r2SCAN meta-GGA run on CuAu-type MnRh finished: atomic volume = 14 Å³ per atom [experimental value: volume 13.75 Å³/atom (diffraction)]
r2SCAN+rVV10 run on h-boron nitride, -0.75% uniaxial strain along [1-100] finished: atomic volume = 9 Å³ per atom [experimental value: unstrained BN (P63/mmc): volume 9.04 Å³/atom (diffraction)]
PET-OMat-S+D3(BJ) (machine-learned potential) run on ordered Rb0.5K0.5AuC2 in I4/mmm, no. 139 finished: atomic volume = 25 Å³ per atom
DFT-LDA run on Mg3Sr3As4P2 in P-62m, no. 189 (remark: doubtful: the cells may differ in a second way, such as a distortion that only some of them made, so their differences needn't come from the stated change) finished: atomic volume = 24 Å³ per atom
TM run on Ag3SbO4 in P-43n, no. 218 finished: atomic volume = 15 Å³ per atom
rigid-ion Morse (force field) run on silica (SiO2) in I-42d, no. 122 (remark: doubtful) finished: atomic volume = 17 Å³ per atom [experimental value: SiO2 (P3221): volume 12.56 Å³/atom (diffraction)]
DFT (PBEsol) run on V2Au in C2/m, no. 12, -0.8% uniaxial strain along [001] finished: atomic volume = 14 Å³ per atom
DFT-LDA run on Cu2Co in P-3m1 finished: atomic volume = 11 Å³ per atom